## B2 cobalt monoaluminide
MS2 results
average DOS within approximately ±0.2 eV of the Fermi level: 0.324 states/eV per atom
average band velocity magnitude at E<sub>F</sub>: 3.018 10⁵ m/s

## V<sub>2</sub>W<sub>3</sub>C<sub>2</sub>N<sub>3</sub> in Pm, no. 6, +1.5% biaxial strain parallel to (001)
PBEsol results
average DOS within approximately ±0.2 eV of the Fermi level: 0.210 states/eV per atom

## NbSnS<sub>3</sub>Se in P3m1, no. 156
LAK results
average DOS within approximately ±0.2 eV of the Fermi level: 0.489 states/eV per atom

## Ni<sub>2</sub>GaSb in Pmn2<sub>1</sub>, no. 31, [001] axis strained by +2.4%, remaining dimensions unchanged
PBEsol results
average DOS within approximately ±0.2 eV of the Fermi level: 0.337 states/eV per atom
strain-induced change in total energy: 3.365 meV atom⁻¹
stress along the uniaxial loading direction (positive for tension): 3.273 GPa

## TiTaMo<sub>2</sub> in Pmmm, no. 47
PBE results
average DOS within approximately ±0.2 eV of the Fermi level: 1.164 states/eV per atom
average band velocity magnitude at E<sub>F</sub>: 4.631 10⁵ m/s

## SnTe (tin monotelluride) in R-3m, no. 166, using the GeTe cell parameters
r2SCAN results
remark: doubtful
average DOS within approximately ±0.2 eV of the Fermi level: 0.148 states/eV per atom

## CuGaO<sub>2</sub> (copper(I) gallium oxide) in Cmc2<sub>1</sub>, no. 36, at 2.5 GPa
revTPSS results
remark: doubtful
average DOS within approximately ±0.2 eV of the Fermi level: 0.096 states/eV per atom

## ZrTi<sub>3</sub>Si<sub>2</sub>Ge<sub>2</sub> in Pmmm, no. 47, at 12 GPa
revPBE results
average DOS within approximately ±0.2 eV of the Fermi level: 0.544 states/eV per atom

## IrNiCu<sub>2</sub> in P4mm, no. 99
PBEsol results
average DOS within approximately ±0.2 eV of the Fermi level: 1.045 states/eV per atom
average band velocity magnitude at E<sub>F</sub>: 2.785 10⁵ m/s
Drude plasma energy ħω_p averaged over directions: 5.099 eV
Drude ħω_p (ab-plane component): 5.579 eV
ω<sub>p</sub> ∥ c: 3.967 eV
orientationally averaged ρλ figure of merit: 7.512 10⁻¹⁶ Ω m²

## SrTaNb<sub>2</sub>O<sub>6</sub> in Amm2, no. 38, uniaxially strained by -0.8% along [001]
LDA results
average DOS within approximately ±0.2 eV of the Fermi level: 0.319 states/eV per atom
strain-induced change in total energy: 0.796 meV atom⁻¹
stress along the uniaxial loading direction (positive for tension): -2.301 GPa

## PbCdSeTe in Amm2, no. 38, at 4 GPa
r2SCAN results
average DOS within approximately ±0.2 eV of the Fermi level: 0.100 states/eV per atom

## TiMoCo in Ima2, no. 46
PBEsol results
average DOS within approximately ±0.2 eV of the Fermi level: 1.033 states/eV per atom

## PdNiGe2 in P21/m, -1.5% biaxial strain in the (010) plane
vdW-DF-cx results
average DOS within approximately ±0.2 eV of the Fermi level: 0.336 states/eV per atom

## InB<sub>3</sub>Sb<sub>4</sub> in R3m, no. 160
PBE results
average DOS within approximately ±0.2 eV of the Fermi level: 0.316 states/eV per atom

## ω-tantalum metal in P6/mmm, no. 191
PBEsol results
average DOS within approximately ±0.2 eV of the Fermi level: 1.040 states/eV per atom
average band velocity magnitude at E<sub>F</sub>: 4.587 10⁵ m/s
second-order elastic constant C<sub>11</sub>: 301.2 GPa
second-order elastic constant C<sub>12</sub>: 187.3 GPa
second-order elastic constant C<sub>13</sub>: 89.74 GPa
second-order elastic constant C<sub>33</sub>: 449.6 GPa

## SmSbTe in P4/nmm, no. 129, using the LaSbTe cell parameters
PBE results
remark: doubtful
average DOS within approximately ±0.2 eV of the Fermi level: 2.506 states/eV per atom

## HfWO<sub>4</sub> in P4/mmm, no. 123
PBEsol results
average DOS within approximately ±0.2 eV of the Fermi level: 0.697 states/eV per atom

## NbWMo5 in Fmm2, +0.8% uniaxial strain along [001]
PBE results
average DOS within approximately ±0.2 eV of the Fermi level: 0.525 states/eV per atom

## HfCo2PdSi4 in Pm
PBE results
average DOS within approximately ±0.2 eV of the Fermi level: 0.448 states/eV per atom

## NaCl-type holmium monobismuthide, applied [110]–[001] shear of +4.5%
PBEsol results
average DOS within approximately ±0.2 eV of the Fermi level: 2.064 states/eV per atom
average band velocity magnitude at E<sub>F</sub>: 1.422 10⁵ m/s
spin polarization near E<sub>F</sub>: -80.73 %
largest atomic spin magnetic moment: 3.621 μB
strain-induced change in total energy: -15.27 meV atom⁻¹
σ<sub>shear</sub>: 0.097 GPa
measured: HoBi (Fm-3m): ordered moment 10.3 μB (for Ho, give or take 0.6, at a low temperature, by neutron diffraction, on a single crystal)

## Hf<sub>2</sub>Zr<sub>2</sub>CN<sub>2</sub> in R3m, no. 160
PBEsol results
average DOS within approximately ±0.2 eV of the Fermi level: 0.410 states/eV per atom

## PtNiCu<sub>6</sub> in P4/mmm, no. 123, +4.5% biaxial strain parallel to (001)
PBE results
average DOS within approximately ±0.2 eV of the Fermi level: 0.472 states/eV per atom
strain-induced change in total energy: 11.52 meV atom⁻¹
average in-plane stress (tensile positive): 2.745 GPa

## La<sub>2</sub>Ag<sub>4</sub>TlCd in P4/mmm, no. 123, applied [001]–[110] shear of +5.4%
vdW-DF-cx results
average DOS within approximately ±0.2 eV of the Fermi level: 0.662 states/eV per atom

## B<sub>4</sub>N<sub>2</sub>AsP in P1, no. 1, [001] axis strained by +2%, remaining dimensions unchanged
PBE results
average DOS within approximately ±0.2 eV of the Fermi level: 0.135 states/eV per atom
strain-induced change in total energy: 5.289 meV atom⁻¹
stress along the uniaxial loading direction (positive for tension): 7.943 GPa

## MnP-type iron(III) phosphide in Pnma, no. 62
r2SCAN results
remark: doubtful
average DOS within approximately ±0.2 eV of the Fermi level: 0.100 states/eV per atom

## Pb<sub>3</sub>Si in R3m, no. 160
PBE results
average DOS within approximately ±0.2 eV of the Fermi level: 0.297 states/eV per atom

## NaBiH6 in R-3, +1.5% biaxial strain in the (0001) plane, other dimensions held
PBEsol results
remark: doubtful
average DOS within approximately ±0.2 eV of the Fermi level: 0.073 states/eV per atom

## L10 TiGa in P4/mmm, no. 123
PBE results
average DOS within approximately ±0.2 eV of the Fermi level: 0.737 states/eV per atom
average band velocity magnitude at E<sub>F</sub>: 4.109 10⁵ m/s

## SbB<sub>3</sub>N<sub>4</sub> in P-6m2, no. 187, using the AlB<sub>3</sub>N<sub>4</sub> cell parameters
r2SCAN results
average DOS within approximately ±0.2 eV of the Fermi level: 0.105 states/eV per atom

## WIrO<sub>6</sub> in P4/mmm, no. 123, (100) in-plane biaxial strain of +1%, no out-of-plane cell relaxation
LDA results
average DOS within approximately ±0.2 eV of the Fermi level: 0.415 states/eV per atom

## MoPtSi in F-43m, no. 216
PBE results
average DOS within approximately ±0.2 eV of the Fermi level: 1.323 states/eV per atom
average band velocity magnitude at E<sub>F</sub>: 2.372 10⁵ m/s

## C54 titanium digermanide, [010] axis strained by +1.5%, remaining dimensions unchanged
PBEsol results
average DOS within approximately ±0.2 eV of the Fermi level: 0.363 states/eV per atom
strain-induced change in total energy: 2.614 meV atom⁻¹
stress along the uniaxial loading direction (positive for tension): 3.708 GPa